[hybrid DFT (HSE06)] hafnium oxide (HfO2) (Pbcn, No. 60): calculated lowest direct bandgap = 6.467 eV [measured: HfO2 (phase not stated): smallest direct gap 5.9 eV]
[DFT-PBEsol] Ca2PH (P-3m1, No. 164): calculated lowest direct bandgap = 0.938 eV
[hybrid DFT (HSE06)] ε-iron monosilicide (P213, No. 198), +3% isotropic strain within the (001) plane: calculated lowest direct bandgap = 1.476 eV, total energy per atom referenced to zero strain = 28.73 meV per atom, direction-averaged in-plane stress σip (positive for tension) = 13.96 GPa [measured: unstrained FeSi (P213): smallest direct gap 0.08 eV (single crystal, 4.2 K, infrared reflectivity and THz spectroscopy)]
[DFT (r2SCAN)] Al7N2P4As (R3m, No. 160) (remark: doubtful: the gap is so narrow that the bands may be crossed or inverted): calculated lowest direct bandgap = 0.134 eV
[MN15-L] calcium magnesium nitride (CaMg2N2) (P-3m1, No. 164), uniaxial ε_[0001] = -2.25%, ε⊥ = 0: calculated lowest direct bandgap = 2.693 eV [measured: unstrained CaMg2N2 (trigonal P-3m1): band gap 3.2 eV (powder, 300 K, diffuse reflectance)]
[DD-RSH-CAM] Nb2SrBa3O9 (P-3m1, No. 164), +2% uniaxial deformation along [11-20]: calculated lowest direct bandgap = 5.708 eV
[r²SCAN50] RhNaCs2F6 (Fm-3m, No. 225), +1.5% isotropic strain within the (001) plane: calculated lowest direct bandgap = 8.850 eV
[hybrid DFT (HSE06)] Ga3AlP4 (R3m), -0.8% uniaxial strain along [0001]: calculated lowest direct bandgap = 2.572 eV
[HSE06+D3(BJ)] carbon disulfide (CS2) (R-3c, No. 167): calculated lowest direct bandgap = 3.915 eV
[mTASK] Pb6Se5Te (C2/m): calculated lowest direct bandgap = 1.502 eV
[SCAN] Ag2MgBaTe2F2 (P4mm, No. 99): calculated lowest direct bandgap = 0.667 eV
[M05-2X] CuAgHgSnS4 (I-4): calculated lowest direct bandgap = 3.203 eV